DFT results

## NaAuHPS4 in P1
optPBE-vdW results
remark: doubtful: the cell and its end members may not have kept one structure
enthalpy of mixing ΔH_mix from the P1 end members Au2HPS4 and Na2HPS4: -5.674 meV atom⁻¹

## tetragonal ordered Ta0.5Nb0.5CoSi in P-4m2, +0.75% equibiaxial strain in (001)
MACE-MPA-0 (machine-learned potential) results
strain-induced change in total energy: 1.584 meV atom⁻¹
average in-plane stress (σ_xx + σ_yy)/2 (tensile > 0): 2.210 GPa

## triclinic Bi4O7 in P-1, (100) plane strained biaxially by +3%, remaining dimensions unchanged
r2SCAN+D4 results
calculated E_g: 1.57 eV
experiment: unstrained Bi4O7 (P-1): band gap = 1.82 eV (powder, UV-vis diffuse reflectance)

## rhombohedral TiAs2S6 in R3, (0001) plane strained biaxially by +1.5%, remaining dimensions unchanged
HSE06+D3 results
mean distance to the closest neighbouring atom: 2.200 Å
shortest As–neighbor distance in the first coordination shell: 2.169 Å
d_max from As to its first coordination shell: 2.346 Å